{"formula": "magnesium hafnium arsenide MgHfAs₂", "sg": "R3̄m, No. 166", "xc": "r2SCAN", "mean atomic volume [Å³/atom]": 20.5}
{"formula": "La₆CO₅", "sg": "C2/m, No. 12", "xc": "MACE-MPA-0 (machine-learned potential)", "mean atomic volume [Å³/atom]": 17.3}
{"formula": "ordered Zr₀.₇₅Ti₀.₂₅Se₂", "sg": "R3̄m, No. 166", "xc": "rev-vdW-DF2", "mean atomic volume [Å³/atom]": 25.5}
{"formula": "Ga₄Al₂PSb₅", "sg": "R3, No. 146", "xc": "PBEsol", "mean atomic volume [Å³/atom]": 27.2}
{"formula": "intermetallic MnFe₄Ni₂Ga", "sg": "Amm2, No. 38", "xc": "PET-OMat-S (machine-learned potential)", "mean atomic volume [Å³/atom]": 11.6}
{"formula": "Au6Ag5Ge", "sg": "Immm", "xc": "r2SCAN", "mean atomic volume [Å³/atom]": 17.4}
{"formula": "CuAgHgSiS₄", "sg": "I4̄, No. 82", "xc": "r2SCAN", "mean atomic volume [Å³/atom]": 20.7}
{"formula": "intermetallic TaMoWAl", "sg": "I4/mmm, No. 139", "xc": "r2SCAN", "mean atomic volume [Å³/atom]": 16.2}
{"formula": "intermetallic Mg₂Sc₂Ag₃", "sg": "R3̄m, No. 166", "xc": "r2SCAN+SOC", "mean atomic volume [Å³/atom]": 20.5}
{"formula": "ordered In₀.₂₅Ga₀.₇₅As", "sg": "Pm3̄m, No. 221", "xc": "r2SCAN", "mean atomic volume [Å³/atom]": 20.1}
{"formula": "zircon-type scandium vanadate", "xc": "r2SCAN", "mean atomic volume [Å³/atom]": 11.8, "experimental value": "volume = 11.72 Å³/atom (diffraction)"}
{"formula": "ordered Mg₀.₂₅Cd₀.₇₅Te", "sg": "P4̄3m, No. 215", "xc": "r2SCAN", "mean atomic volume [Å³/atom]": 34.9}
{"formula": "aluminum indium arsenide AlIn₂As₃", "sg": "Cmc2₁, No. 36", "xc": "r2SCAN", "mean atomic volume [Å³/atom]": 26.4}
{"formula": "magnesium cadmium zinc sulfide Mg₂CdZn₃S₆", "sg": "P31m, No. 157", "xc": "MACE-MPA-0 (machine-learned potential)", "mean atomic volume [Å³/atom]": 22.2}
{"formula": "intermetallic Au₄AgSn", "sg": "C2/m, No. 12", "xc": "N12", "mean atomic volume [Å³/atom]": 18.2}
{"formula": "Rb₂TaF₂Br₄", "sg": "C2/m, No. 12", "xc": "PBEsol", "mean atomic volume [Å³/atom]": 29.2}
{"formula": "lead(IV) sulfide", "sg": "Pa3̄, No. 205", "xc": "PET-MAD-S 1.6 (machine-learned potential)", "mean atomic volume [Å³/atom]": 27.6}
{"formula": "ordered Na₀.₆₂₅Li₀.₃₇₅", "sg": "Im3̄m, No. 229", "xc": "mBEEF", "mean atomic volume [Å³/atom]": 29.6}
{"formula": "scandium silver selenide Sc₅AgSe₈", "sg": "F4̄3m, No. 216", "xc": "r2SCAN", "mean atomic volume [Å³/atom]": 25.4}
{"formula": "Bi₂Te₂S", "sg": "C2/m, No. 12", "xc": "PET-OMAD-S+D3(BJ) (machine-learned potential)", "mean atomic volume [Å³/atom]": 28.8, "experimental value": "Bi2Te2S (R-3m): volume = 32.29 Å³/atom (diffraction)"}
{"formula": "L12 ZnPt3", "sg": "Pm-3m", "xc": "PBEsol", "mean atomic volume [Å³/atom]": 14.5, "experimental value": "volume = 14.75 Å³/atom (diffraction)"}
{"formula": "ordered Ga₀.₅Al₀.₅Sb", "sg": "Pmn2₁, No. 31", "xc": "HSE06", "mean atomic volume [Å³/atom]": 29.1}
{"formula": "scandium indium aluminum nitride Sc₂In₂Al₃N₇", "sg": "Cm, No. 8", "xc": "PET-MAD-S 1.6+D3(BJ) (machine-learned potential)", "mean atomic volume [Å³/atom]": 10.3}
{"formula": "intermetallic Ta₅Mo₄Ni", "sg": "P4/mmm, No. 123", "xc": "EAM (force field)", "mean atomic volume [Å³/atom]": 16.3}
{"formula": "LaYRhCu", "sg": "F-43m", "xc": "r2SCAN+SOC", "mean atomic volume [Å³/atom]": 22.0}
{"formula": "intermetallic La₅CoAu₂", "sg": "Pbam, No. 55", "xc": "r2SCAN+rVV10", "mean atomic volume [Å³/atom]": 28.5}
{"formula": "beryllium copper tin sulfide BeCu₂SnS₄", "sg": "C2, No. 5", "xc": "PBEsol", "remark": "doubtful: it relaxed to a cell whose proportions differ from the given one's by over 8%", "mean atomic volume [Å³/atom]": 18.1}
{"formula": "intermetallic Co₅Ni₄Ag₃", "sg": "Cm, No. 8", "xc": "EAM (force field)", "mean atomic volume [Å³/atom]": 12.8}
{"formula": "cadmium zinc telluride CdZn₂Te₃", "sg": "Imm2, No. 44", "xc": "bond-order (force field)", "mean atomic volume [Å³/atom]": 29.4}
{"formula": "vanadium copper silicide V₅CuSi₂", "sg": "P4̄m2, No. 115", "xc": "r2SCAN", "mean atomic volume [Å³/atom]": 12.7}
{"formula": "intermetallic Ti₇Rh", "sg": "Immm, No. 71", "xc": "PBEsol", "mean atomic volume [Å³/atom]": 16.0}
{"formula": "MnCuFe3Al3", "sg": "Imm2", "xc": "MACE-MPA-0 (machine-learned potential)", "mean atomic volume [Å³/atom]": 12.2}